crystal & space group & system & theory & theoretical band gap [eV] & measured \\
\hline
Ge1 N2 O1 Si1 & P21, monoclinic & (001) slab, film thickness 19.2 Å & HSE06@PBE & 4.27 & - \\
monoclinic ZrO2 & P21/c & - & PBE0@PBE & 6.31 & band gap 5.5 eV \\
Al1 Ga1 In1 N3 & P3m1, trigonal & (11-20) slab, film thickness 6.5 Å & HSE06@PBE & 2.17 & - \\
hafnon (HfSiO4) & - & (110) slab, film thickness 9.3 Å & GGA-PBEsol & 4.48 & bulk HfSiO4 (amorphous): band gap 6.0 eV \\
Hg1 O2 Zn1 & P3m1, trigonal & (11-20) slab, film thickness 5.1 Å & PBE0+D3(BJ) & 3.54 & - \\
Sb2SeTe2 & R3m & - & LDA (VWN) & 0.18 & Sb2SeTe2 (alloy, R-3m): band gap 0.42 eV (98 K, FTIR) \\
Ag2 Na2 Se1 Te1 & P4mm, tetragonal & - & HSE & 1.01 & - \\
Mo1 Nb1 Se4 & Cm, monoclinic & 2D form, number of layers: 1 & r2SCAN+rVV10 & 0.00 & - \\
6R-CaSi2 & R-3m & (11-20) surface, 3.9 Å film & r2SCAN+rVV10 & 0.00 & bulk CaSi2 (6-layer polytype, R-3m): band gap 0 eV (metallic, no gap) \\
4H-SnS2 & P63mc & sheet, 4 layers & HSE06@PBE & 2.03 & bulk SnS2 (4-layer polytype, P63mc): band gap 2.22 eV (optical absorption) \\
hexagonal NbB2 & - & (10-11) slab, film thickness 8.3 Å & r²SCAN & 0.00 & bulk NbB2 (P6/mmm): band gap 0 eV (a metal, no gap) \\
TiNbGe2 & Cmmm & (010) surface, 9.4 Å film & GGA-PBE & 0.00 & - \\